Calculated properties

[DFT (PBEsol)] CoAsP (P21/c): hole effective mass mh* harmonically averaged over directions = 0.459 m₀, median energy of optical transitions = 2.748 eV
[r2SCAN meta-GGA] CsH2I (Pmmn) (remark: doubtful): hole effective mass mh* harmonically averaged over directions = 2.380 m₀
[HSE06 hybrid DFT] ordered Cd₀.₂₅Hg₀.₇₅S₀.₅Se₀.₅ (Amm2): hole effective mass mh* harmonically averaged over directions = 0.117 m₀
[MS-PBEl] PtK₂Se₂ (C2/m): hole effective mass mh* harmonically averaged over directions = 1.754 m₀
[HSE06 hybrid DFT] cubic cesium lead tribromide: hole effective mass mh* harmonically averaged over directions = 0.174 m₀; vs measured: CsPbBr3 (Pnma): hole mass 0.24 m_e (single crystal, angle-resolved photoelectron spectroscopy)
[DFT (PBEsol)] CuGeNO (Pmc21) (remark: doubtful): hole effective mass mh* harmonically averaged over directions = 1.167 m₀
[DFT (PBEsol)] ordered Sn₀.₅Si₀.₅N (Ima2): hole effective mass mh* harmonically averaged over directions = 0.502 m₀, max. Γ phonon freq. (computed cell) = 896.5 1/cm
[rev-vdW-DF2] CuAg3N4C4O4 (P-1) (remark: doubtful): hole effective mass mh* harmonically averaged over directions = 1.029 m₀
[MGGAC] Sn₆B₃O₉Br₂Cl (R3): hole effective mass mh* harmonically averaged over directions = 1.002 m₀
[MS0] CdBe2Se2S (Cc): hole effective mass mh* harmonically averaged over directions = 0.588 m₀
[r2SCAN meta-GGA] MgHgTe2 (I-42d): hole effective mass mh* harmonically averaged over directions = 0.267 m₀
[DFT (PBEsol)] MnTlAsI₆ (P312): hole effective mass mh* harmonically averaged over directions = 0.732 m₀, VRH shear modulus G = 6.91 GPa, polycrystalline Young's modulus (Hill) = 18.20 GPa, elastic stiffness constant C11 = 33.67 GPa, elastic stiffness constant C12 = 16.04 GPa, elastic stiffness constant C13 = 12.24 GPa